According to rigid-ion Morse (force field), MgSnGeO5 (space group Amm2) has a Hill shear modulus of 76.22 GPa, a Young's modulus E in the Hill approximation of 199.3 GPa, a Hill-averaged Poisson ratio of 0.307, a polycrystalline P-wave velocity of 7.260 km/s, a v_t (polycrystal) of 3.830 km/s and a θ_D from elastic constants of 559.8 K. At the r2SCAN+D3(BJ)-ATM level, chalcopyrite CdGeAs2 shows a volume of 24.9 Å3/atom. According to r2SCAN, a L11 PtPd(11-20) slab (8.4 Å slab) has a DOS within ~0.2 eV of E_F of 1.891 states/eV per atom. At the PET-OMAD-S (machine-learned potential) level, PtPb4 (space group Ccce) (remark: without LO-TO splitting) shows a top zone-centre optical mode of 111 cm^-1. At the r2SCAN level, a HgZnSSe(11-20) slab (space group R3m) (12.2 Å slab) shows a VBM depth below vacuum of 5.89 eV. According to WC, a (10-10) film of GeTe (about 7 Å thick, with Se for the outermost Te) has a calculated bandgap of 0.00 eV. At the PBEsol level, a ZnO(10-10) slab (8.5 Å slab) shows an EA of 4.91 eV. Experimentally, the (10-10) surface of ZnO (P63mc) has an electron affinity of 4.6 eV ((10-10) face). According to r2SCAN, the (11-20) surface of TlAlPAs (space group P3m1) (8.2 Å film) has a mean nearest-neighbour (NN) spacing of 2.439 Å, a film thickness (nucleus to nucleus) of 7.186 Å and a minimum interatomic distance of 2.323 Å. According to PBEsol, a TiTaRu2(110) slab (space group Fm-3m) (4.4 Å slab) has a mean nearest-neighbour (NN) spacing of 2.536 Å, a film thickness (nucleus to nucleus) of 2.165 Å and a minimum interatomic distance of 2.536 Å. According to PBE+D3(BJ), a sheet of epsilon-InSe (space group P-6m2) (3 layers) has a mean nearest-neighbour (NN) spacing of 2.662 Å, a distance between the outermost atomic planes of 21.98 Å and an average interlayer spacing of 8.303 Å. According to HSE06@PBE, ZrSnGeSi3N8 (space group Pm) has a calculated bandgap of 3.13 eV. At the vdW-DF-cx level, neutral O_i in rutile NiF2 (supercell of 24 atoms) shows a total spin magnetic moment of the cell of 0.000 μ_B and a largest on-site spin moment of 1.607 μ_B. According to PBEsol, WMoSi4 (space group Cmme) has a DOS within ~0.4 eV of E_F of 0.117 states/eV per atom. According to rSCAN, Bi_Ti in Ti2HfCN2 (space group P-3m1) (site fraction 1/8) has a DOS within ~0.4 eV of E_F of 0.305 states/eV per atom. According to rev-vdW-DF2, a two-dimensional (2D) nanosheet of GeSb2Se2Te2 (space group R3m) (1 monolayer) (remark: doubtful) has an EA of 4.46 eV. According to WC, a rutile WO2(100) slab (10.0 Å slab) has an E_surf of 1.88 J m⁻².